DFT results

Task: estimate the HSE result for Fe2AgGa3 (#123) (treated as non-magnetic).
Answer: theoretical bandgap energy 0.00 eV

Q: What does HSE give for HgPb3S2SeTe (#107)?
A: The theoretical bandgap energy is 0.00 eV.

Task: estimate the PBE0@PBE result for willemite-II Si3N4 ((001)-plane biaxial strain: +0.5%).
Answer: theoretical bandgap energy 6.18 eV
Experiment gives unstrained Si3N4 (amorphous) a band gap of 5.0 eV (298 K).

Task: estimate the HSE result for CsCl-type SnTe (at p = 8 GPa).
Answer: theoretical bandgap energy 0.00 eV
In the lab, SnTe (NaCl type, Fm-3m) at ambient pressure shows a band gap of 0.18 eV (at L).

Q: What does GGA-PBEsol give for Co2MnGa (Pm-3m)?
A: The theoretical bandgap energy is 0.00 eV.
Experiment gives Co2MnGa (L2_1 full Heusler, Fm-3m) a band gap of 0 eV (metallic, no gap).

Task: estimate the HSE12s result for Ba3MnSb2O6 (#164).
Answer: theoretical bandgap energy 0.00 eV

Task: estimate the HSE result for Cu2AlInO4 (#166) (fixed Cu2InGaO4 cell).
Answer: theoretical bandgap energy 1.91 eV

Task: estimate the HSE result for Ti3V2C3N2 (I4/mmm) (on the lattice of Hf3V2C3N2).
Answer: theoretical bandgap energy 0.00 eV